{"compound": "tetragonal KLaZr2Se6", "space_group": "No. 123", "system": "under 4.5 GPa", "method": "hybrid DFT (HSE06)", "remark": "doubtful: the step to a band edge, which was taken from another method's bands, may not hold here", "calculated smallest direct gap [eV]": 0.737}
{"compound": "2H-GaP", "system": "sheared by +3.6% between the [0001] and [11-20] axes", "method": "GW (G₀W₀@PBEsol)", "calculated smallest direct gap [eV]": 2.065, "observed": "GaP (P63mc): band gap = 2.19 eV (nanostructure, film, 10 K, photoluminescence excitation)"}
{"compound": "trigonal Sc3YIn2Ga3N9", "space_group": "No. 157", "system": "[1-100] axis strained uniaxially by -2%", "method": "DFT-PBEsol", "calculated smallest direct gap [eV]": 1.922}
{"compound": "calcite-type NaNO3", "system": "(0001) in-plane biaxial strain of +2.4%, no out-of-plane cell relaxation", "method": "HSE06@PBE", "calculated smallest direct gap [eV]": 5.418}
{"compound": "PbTiO2S", "space_group": "P4/mmm", "system": "at 7.5 GPa", "method": "mBJ", "calculated smallest direct gap [eV]": 0.299}
{"compound": "rhombohedral Sc2SeTe2", "space_group": "No. 160", "method": "r2SCAN0", "calculated smallest direct gap [eV]": 2.846}
{"compound": "orthorhombic Mg7ZnSe8", "space_group": "No. 65", "method": "PBE+U", "calculated smallest direct gap [eV]": 1.244}
{"compound": "orthorhombic Ga2PAs", "space_group": "No. 35", "system": "[100] axis strained uniaxially by -2%", "method": "HSE06@PBE", "calculated smallest direct gap [eV]": 1.926, "observed": "GaP0.5As0.5 (alloy, F-43m): smallest direct gap = 2.04 eV (polycrystal, 1e+17 carriers per cm³, 300 K, electroreflectance)"}
{"compound": "half-Heusler ScNiSb", "method": "hybrid DFT (HSE06)", "calculated smallest direct gap [eV]": 1.581}
{"compound": "trigonal TiSiC2", "space_group": "No. 156", "system": "under 3 GPa", "method": "DFT-PBE", "calculated smallest direct gap [eV]": 1.370}
{"compound": "rhombohedral SiGe", "space_group": "No. 146", "method": "HSE06@PBE", "calculated smallest direct gap [eV]": 0.971}
{"compound": "β-Mg2P2O7", "space_group": "C2/m", "system": "+1.6% biaxial strain in the (001) plane, other dimensions held", "method": "PBE0@PBE", "calculated smallest direct gap [eV]": 8.226}
{"compound": "orthorhombic TlCl", "space_group": "No. 63", "method": "HSE06@PBE", "calculated smallest direct gap [eV]": 3.019, "observed": "TlCl (Pm-3m): smallest direct gap = 3.42 eV"}
{"compound": "As", "system": "ultrathin sheet, +3% in-plane uniaxial strain perpendicular to the shortest lattice vector, other dimensions fixed", "method": "hybrid DFT (HSE06)", "calculated smallest direct gap [eV]": 0.923}
{"compound": "monoclinic SnGeSe2", "space_group": "No. 11", "method": "GW (G₀W₀@PBEsol)", "calculated smallest direct gap [eV]": 1.024}
{"compound": "trigonal LaAlO3", "space_group": "No. 156", "method": "HSE06@PBE", "calculated smallest direct gap [eV]": 4.021, "observed": "LaAlO3 (R-3c): band gap = 5.6 eV (single crystal, optical measurement)"}
{"compound": "Cd2SeTe", "space_group": "P3m1", "method": "HSE06@PBE", "calculated smallest direct gap [eV]": 0.922}
{"compound": "sulvanite-type Cu3TaTe4", "method": "DFT (LDA)", "calculated smallest direct gap [eV]": 1.541}
{"compound": "trigonal YScO3", "space_group": "No. 156", "method": "DFT-PBEsol", "calculated smallest direct gap [eV]": 4.049}
{"compound": "monoclinic BaSrTi2O6", "space_group": "No. 6", "method": "MS2", "calculated smallest direct gap [eV]": 2.606, "observed": "BaSrTi2O6 (alloy, Pm-3m): smallest direct gap = 3.96 eV (film, optical transmittance)"}
{"compound": "ZrTiO4", "space_group": "Cmmm", "method": "hybrid DFT (HSE06)", "calculated smallest direct gap [eV]": 3.831, "observed": "ZrTiO4 (alloy, Pbcn): band gap = 3.65 eV (diffuse reflectance at room temperature)"}
{"compound": "CsLuC2O6", "space_group": "C2/c", "system": "at 20 GPa", "method": "HSE06@PBE", "calculated smallest direct gap [eV]": 6.763}
{"compound": "hexagonal Sc2BiAlO6", "space_group": "No. 187", "method": "WC", "calculated smallest direct gap [eV]": 2.097}
{"compound": "rhombohedral InAlSb2", "space_group": "No. 160", "system": "under 4 GPa", "method": "PBE0@PBE", "calculated smallest direct gap [eV]": 1.966}